First-principles data

At the r²SCAN level, Zr₂AgZn₆ (P6/mmm, no. 191) shows a basal-plane ρ_e-ph at room temperature of 107.6 μΩ cm, a phonon resistivity ρ_ph parallel to c at room temperature of 34.14 μΩ cm, a dimensionless electron–phonon coupling λ_el-ph of 0.796 and an electronic MFP λ_e (T = 300 K) of 2.569 nm.
At the GGA-PBEsol level, AgAl₅ (P4/mmm, no. 123) shows a basal-plane ρ_e-ph at room temperature of 3.988 μΩ cm, a phonon resistivity ρ_ph parallel to c at room temperature of 8.375 μΩ cm, a dimensionless electron–phonon coupling λ_el-ph of 0.423 and an electronic MFP λ_e (T = 300 K) of 14.63 nm.
According to r²SCAN, CaPd₂SiAs (I4mm, no. 107) has a basal-plane ρ_e-ph at room temperature of 45.65 μΩ cm, a phonon resistivity ρ_ph parallel to c at room temperature of 17.45 μΩ cm, a dimensionless electron–phonon coupling λ_el-ph of 0.530 and an electronic MFP λ_e (T = 300 K) of 5.582 nm.
At the GGA-PBEsol level, AlB2-type ZrB2 (P6/mmm) (remark: doubtful: two programs disagree under PBEsol) shows a basal-plane ρ_e-ph at room temperature of 4.492 μΩ cm, a phonon resistivity ρ_ph parallel to c at room temperature of 5.621 μΩ cm and a dimensionless electron–phonon coupling λ_el-ph of 0.114. As measured, ZrB2 (P6/mmm) has a resistivity of 9.2 μΩ cm (AlB2 type, 293 K) and a resistivity of 10 μΩ cm (AlB2-type hexagonal, ceramic, 300 K, four-probe ac resistivity).
According to r²SCAN, MgYGaGe₂ (P3m1, no. 156) (remark: doubtful) has a basal-plane ρ_e-ph at room temperature of 61.49 μΩ cm, a phonon resistivity ρ_ph parallel to c at room temperature of 70.60 μΩ cm, a dimensionless electron–phonon coupling λ_el-ph of 0.173 and an electronic MFP λ_e (T = 300 K) of 17.51 nm.
At the r²SCAN level, Ta4AlGe (I422) shows a basal-plane ρ_e-ph at room temperature of 85.85 μΩ cm, a phonon resistivity ρ_ph parallel to c at room temperature of 30.34 μΩ cm, a dimensionless electron–phonon coupling λ_el-ph of 0.562 and an electronic MFP λ_e (T = 300 K) of 3.064 nm.
At the GGA-PBEsol level, Zr3AlC2 (P63/mmc) (on the lattice of Ti3AlC2) shows a basal-plane ρ_e-ph at room temperature of 36.86 μΩ cm, a phonon resistivity ρ_ph parallel to c at room temperature of 150.5 μΩ cm, a dimensionless electron–phonon coupling λ_el-ph of 0.921 and an electronic MFP λ_e (T = 300 K) of 4.264 nm.
At the r²SCAN level, TaTiW₃ (I4mm, no. 107) shows a basal-plane ρ_e-ph at room temperature of 10.71 μΩ cm, a phonon resistivity ρ_ph parallel to c at room temperature of 20.57 μΩ cm, a dimensionless electron–phonon coupling λ_el-ph of 0.521 and an electronic MFP λ_e (T = 300 K) of 6.321 nm.
According to GGA-PBEsol, PtPdNi₂Si₂ (P4mm, no. 99) (uniaxial strain ∥ [001]: -1.6%) has a basal-plane ρ_e-ph at room temperature of 9.916 μΩ cm, a phonon resistivity ρ_ph parallel to c at room temperature of 12.22 μΩ cm, a dimensionless electron–phonon coupling λ_el-ph of 0.120 and an electronic MFP λ_e (T = 300 K) of 25.93 nm.
At the r²SCAN level, Ti₂GaN (P6₃/mmc, no. 194) shows a basal-plane ρ_e-ph at room temperature of 21.07 μΩ cm, a phonon resistivity ρ_ph parallel to c at room temperature of 24.11 μΩ cm, a dimensionless electron–phonon coupling λ_el-ph of 0.293 and an electronic MFP λ_e (T = 300 K) of 7.589 nm.
At the r²SCAN level, NbAuAl (P6₃/mmc, no. 194) shows a basal-plane ρ_e-ph at room temperature of 74.98 μΩ cm, a phonon resistivity ρ_ph parallel to c at room temperature of 48.05 μΩ cm, a dimensionless electron–phonon coupling λ_el-ph of 0.543 and an electronic MFP λ_e (T = 300 K) of 3.119 nm.
According to r²SCAN, Pd₃S₂ (R32, no. 155) has a basal-plane ρ_e-ph at room temperature of 34.46 μΩ cm, a phonon resistivity ρ_ph parallel to c at room temperature of 32.16 μΩ cm, a dimensionless electron–phonon coupling λ_el-ph of 0.301 and an electronic MFP λ_e (T = 300 K) of 7.077 nm.
According to r²SCAN, MgHfZn (P4/nmm) has a basal-plane ρ_e-ph at room temperature of 25.14 μΩ cm, a phonon resistivity ρ_ph parallel to c at room temperature of 49.74 μΩ cm, a dimensionless electron–phonon coupling λ_el-ph of 0.546 and an electronic MFP λ_e (T = 300 K) of 4.783 nm.
According to r²SCAN, CuO (P4₂/mmc, no. 131) (uniaxial strain ∥ [001]: +1.2%) has a basal-plane ρ_e-ph at room temperature of 48.16 μΩ cm, a phonon resistivity ρ_ph parallel to c at room temperature of 23.05 μΩ cm, a dimensionless electron–phonon coupling λ_el-ph of 0.451 and an electronic MFP λ_e (T = 300 K) of 3.551 nm.
According to r²SCAN, Ti2HfZn (I4/mmm) (on the lattice of Ti2NbZn) has a basal-plane ρ_e-ph at room temperature of 46.95 μΩ cm, a phonon resistivity ρ_ph parallel to c at room temperature of 50.44 μΩ cm, a dimensionless electron–phonon coupling λ_el-ph of 0.280 and an electronic MFP λ_e (T = 300 K) of 4.970 nm.
At the GGA-PBEsol level, Y₃Ir₂Pd (P4/mmm, no. 123) (remark: doubtful) shows a basal-plane ρ_e-ph at room temperature of 12.86 μΩ cm and a dimensionless electron–phonon coupling λ_el-ph of 0.206.
According to r²SCAN, Nb₂W₂CN (I4̄m2, no. 119) has a basal-plane ρ_e-ph at room temperature of 20.66 μΩ cm, a phonon resistivity ρ_ph parallel to c at room temperature of 28.88 μΩ cm, a dimensionless electron–phonon coupling λ_el-ph of 0.448 and an electronic MFP λ_e (T = 300 K) of 5.726 nm.
At the GGA-PBEsol level, Y₃Ru₂Cd (P4/mmm, no. 123) (constrained to the Y₃Ru₂In lattice) shows a basal-plane ρ_e-ph at room temperature of 14.79 μΩ cm, a phonon resistivity ρ_ph parallel to c at room temperature of 17.51 μΩ cm, a dimensionless electron–phonon coupling λ_el-ph of 0.331 and an electronic MFP λ_e (T = 300 K) of 9.243 nm.
At the r²SCAN level, HfVInC (P3̄m1, no. 164) (constrained to the TiVInC lattice) shows a basal-plane ρ_e-ph at room temperature of 43.06 μΩ cm, a phonon resistivity ρ_ph parallel to c at room temperature of 125.1 μΩ cm, a dimensionless electron–phonon coupling λ_el-ph of 0.586 and an electronic MFP λ_e (T = 300 K) of 4.800 nm.
At the r²SCAN level, YAuZnAl2 (I4mm) shows a basal-plane ρ_e-ph at room temperature of 12.45 μΩ cm, a phonon resistivity ρ_ph parallel to c at room temperature of 15.90 μΩ cm, a dimensionless electron–phonon coupling λ_el-ph of 0.349 and an electronic MFP λ_e (T = 300 K) of 10.39 nm.
At the r²SCAN level, YRuGa5 (P4/mmm) shows a basal-plane ρ_e-ph at room temperature of 19.77 μΩ cm, a phonon resistivity ρ_ph parallel to c at room temperature of 23.17 μΩ cm, a dimensionless electron–phonon coupling λ_el-ph of 0.432 and an electronic MFP λ_e (T = 300 K) of 7.485 nm.
At the GGA-PBEsol level, WC-type NbN (P-6m2) (remark: doubtful) shows a basal-plane ρ_e-ph at room temperature of 27.71 μΩ cm, a phonon resistivity ρ_ph parallel to c at room temperature of 38.74 μΩ cm, a dimensionless electron–phonon coupling λ_el-ph of 0.101 and an electronic MFP λ_e (T = 300 K) of 20.21 nm. In the lab, NbN (cubic, Fm-3m) shows a resistivity of 58 μΩ cm. In the lab, NbN (phase not stated) shows a resistivity of 58 μΩ cm and an electron–phonon coupling constant of 0.95 (femtosecond pump-probe reflectivity).
According to r²SCAN, HfTi2ZrN4 (P3m1) has a basal-plane ρ_e-ph at room temperature of 42.52 μΩ cm, a phonon resistivity ρ_ph parallel to c at room temperature of 12.76 μΩ cm, a dimensionless electron–phonon coupling λ_el-ph of 0.489 and an electronic MFP λ_e (T = 300 K) of 5.862 nm.
At the GGA-PBEsol level, ZrInGa₂ (I4̄m2, no. 119) (constrained to the ZrInAl₂ lattice) shows a basal-plane ρ_e-ph at room temperature of 13.23 μΩ cm, a phonon resistivity ρ_ph parallel to c at room temperature of 13.77 μΩ cm, a dimensionless electron–phonon coupling λ_el-ph of 0.254 and an electronic MFP λ_e (T = 300 K) of 12.73 nm.
According to r²SCAN, PtAl₄Si (R3̄m, no. 166) has a basal-plane ρ_e-ph at room temperature of 11.91 μΩ cm, a phonon resistivity ρ_ph parallel to c at room temperature of 29.02 μΩ cm, a dimensionless electron–phonon coupling λ_el-ph of 0.484 and an electronic MFP λ_e (T = 300 K) of 9.868 nm.
At the r²SCAN level, ScNi₂Si₂ (I4/mmm, no. 139) shows a basal-plane ρ_e-ph at room temperature of 20.96 μΩ cm, a phonon resistivity ρ_ph parallel to c at room temperature of 10.99 μΩ cm, a dimensionless electron–phonon coupling λ_el-ph of 0.355 and an electronic MFP λ_e (T = 300 K) of 6.466 nm.
According to r²SCAN, ZrAuIn (P6₃/mmc, no. 194) has a basal-plane ρ_e-ph at room temperature of 35.56 μΩ cm, a phonon resistivity ρ_ph parallel to c at room temperature of 40.14 μΩ cm, a dimensionless electron–phonon coupling λ_el-ph of 0.443 and an electronic MFP λ_e (T = 300 K) of 6.413 nm.
At the r²SCAN level, HfAlC₂ (P4/mmm, no. 123) shows a basal-plane ρ_e-ph at room temperature of 33.88 μΩ cm, a phonon resistivity ρ_ph parallel to c at room temperature of 17.02 μΩ cm, a dimensionless electron–phonon coupling λ_el-ph of 0.851 and an electronic MFP λ_e (T = 300 K) of 3.700 nm.
According to r²SCAN, Mg₃In (P6₃/mmc, no. 194) (constrained to the Ti₃In lattice) has a basal-plane ρ_e-ph at room temperature of 6.334 μΩ cm, a phonon resistivity ρ_ph parallel to c at room temperature of 6.714 μΩ cm, a dimensionless electron–phonon coupling λ_el-ph of 0.299 and an electronic MFP λ_e (T = 300 K) of 16.89 nm.
According to r²SCAN, PtAu (P3̄m1, no. 164) has a basal-plane ρ_e-ph at room temperature of 11.78 μΩ cm, a phonon resistivity ρ_ph parallel to c at room temperature of 12.57 μΩ cm, a dimensionless electron–phonon coupling λ_el-ph of 0.484 and an electronic MFP λ_e (T = 300 K) of 8.410 nm. Measurements on Au0.5Pt0.5 (alloy) find a resistivity of 43.5 μΩ cm (quenched single-phase solid solution, approximate maximum near 50% Au).
According to GGA-PBEsol, Si₄C₃Ge (P4̄3m, no. 215) ((001) biaxial strain, ε = -3%) has a basal-plane ρ_e-ph at room temperature of 35.45 μΩ cm, a phonon resistivity ρ_ph parallel to c at room temperature of 42.42 μΩ cm, a dimensionless electron–phonon coupling λ_el-ph of 0.263 and an electronic MFP λ_e (T = 300 K) of 11.74 nm.
At the GGA-PBEsol level, SrZnSi (P6₃/mmc, no. 194) (constrained to the BaZnSi lattice) shows a basal-plane ρ_e-ph at room temperature of 54.72 μΩ cm, a phonon resistivity ρ_ph parallel to c at room temperature of 187.3 μΩ cm, a dimensionless electron–phonon coupling λ_el-ph of 0.434 and an electronic MFP λ_e (T = 300 K) of 5.278 nm.